First-principles data

Sn$_{3}$Ge$_{5}$S$_{4}$Se$_{4}$, two-dimensional crystal, under an in-plane biaxial strain of +1% by LDA (remark: doubtful) → electron affinity 4.2 eV
In$_{6}$PAs$_{5}$ [#8] by MACE-MPA-0 (machine-learned potential) → volume 29 Å³/atom
MoCoSi [#216], at the lattice parameters of HfCoSi by revPBE → density of states within about 0.2 eV of the Fermi level 1.282 states/eV per atom, mean Fermi velocity 1.637 10⁵ m/s, largest spin moment on one atom 0.581 μB
GaPO4 [I-4] by AM05 → calculated band gap 4.9 eV; vs measured: GaPO4 (P3121): band gap 7.1 eV
TaSbS$_{5}$ [#107] by r²SCAN (remark: doubtful: it includes the strain energy of another functional's geometry) → energy of formation -0.2 eV/atom
2H-silicon carbide [#186], shear strain of +2.25% between the [1$\bar{1}$00] and [0001] directions by MEAM (force field) → energy relative to the unstrained cell 1.710 meV/atom, shear stress 2.369 GPa
MgScLuO$_{4}$ [#107] by SevenNet-0 (machine-learned potential) → lowest optical phonon at the zone centre (negative if imaginary) -246.7 cm⁻¹
LiCdNiF6 [P-31c] by PBE+U → volume 12 Å³/atom
TaInSe2 [P-6m2], on the lattice of TaInS2 by PW91 → density of states within about 0.2 eV of the Fermi level 0.310 states/eV per atom, mean Fermi velocity 4.601 10⁵ m/s
rock-salt zirconium nitride [#225] by WC → volume 12 Å³/atom; vs measured: volume 11.99 Å³/atom (diffraction)
ordered Ge$_{0.5}$Si$_{0.5}$C [#156], under biaxial strain of +3.6% in the (11$\bar{2}$0) plane by PBEsol → strain normal to the (11-20) plane -0.952 %
ordered Ta$_{0.5}$Nb$_{0.5}$P [#44] by PBE → lattice constant a 3.333 Å, lattice constant b 3.347 Å, lattice constant c 11.43 Å, density 8.750 g/cm³, mean distance to the nearest neighbour 2.536 Å
CrNbS$_{4}$ [#187], +1% biaxial strain parallel to (0001), zero out-of-plane strain by rev-vdW-DF2 (remark: doubtful) → density of states within about 0.2 eV of the Fermi level 0.513 states/eV per atom, energy relative to the unstrained cell 2.740 meV/atom, mean in-plane stress, positive in tension 2.347 GPa
In$_{2}$GaAlAs$_{4}$ [#6] by PET-OMat-S (machine-learned potential) → energy of formation -0.3 eV/atom
MoNiP$_{2}$ [#164], under biaxial strain of -0.8% in the (0001) plane by PBEsol → volume 13 Å³/atom
InAl$_{2}$BN$_{4}$ [#6], at the lattice parameters of GaAl$_{2}$BN$_{4}$ by HSE06 → calculated smallest direct gap 3.867 eV
RuCoNiSi6 [P3m1], -2% uniaxial strain along [1-100] by PBEsol → lattice constant a 3.773 Å, lattice constant c 9.574 Å, density 5.372 g/cm³, mean distance to the nearest neighbour 2.304 Å, shortest distance from Co to its first shell of neighbours 2.257 Å, longest distance from Co to its first shell of neighbours 2.343 Å
Tl$_{3}$VSe$_{4}$ [#217] by RPBE → volume 34 Å³/atom
PtNi3GeSi3 [Pm], +3% uniaxial strain along [100] by PBEsol → longest distance from Ge to its first shell of neighbours 2.572 Å, mean transverse strain -1.012 %
trichromium silicide [#223], external pressure of 16 GPa by SevenNet-0 (machine-learned potential) → volume 11 Å³/atom; vs measured: Cr3Si (Pm-3n) at ambient pressure: volume 11.81 Å³/atom (diffraction)
Yb$_{2}$RbTlS$_{2}$Se$_{2}$ [#160], under biaxial strain of -3.6% in the (0001) plane by PBEsol → mean in-plane stress, positive in tension -2.655 GPa
Pb$_{2}$ZrSnSe$_{6}$ [#8] by PBEsol → mean electron mass 0.51 m_e
CdZnHg$_{2}$Te$_{4}$ [#111], uniaxially strained by +2% along [001] by CHGNet 0.3.0 (machine-learned potential) → energy relative to the unstrained cell 0.189 meV/atom, uniaxial stress, positive in tension 0.109 GPa
TiMoN$_{2}$ [#164] by PBEsol → mean Fermi velocity 3.681 10⁵ m/s